Simulation summary

When wurtzite MgSe in #186 ((0001) plane strained biaxially by +2%) is calculated with PW91, the computed band gap is 2.4 eV. Measurements on unstrained MgSe (zinc blende, F-43m) find a band gap of 4.05 eV (300 K).
When ordered AlAs0.5Sb0.5 in #115 (+2.4% strain applied along the [001] axis) is calculated with DFT (LDA), the computed band gap is 0.7 eV.
When MgCNi3 in Pm-3m (at 12 GPa) is calculated with DFT-PBEsol, the computed band gap is 0.0 eV. In the lab, MgCNi3 (perovskite, Pm-3m) at ambient pressure shows a band gap of 0 eV (a metal, no gap).
We ran GW (G₀W₀@PBE) on rock-salt LiCl and found that its computed band gap is 9.2 eV. In experiments on it, the band gap is 9.4 eV.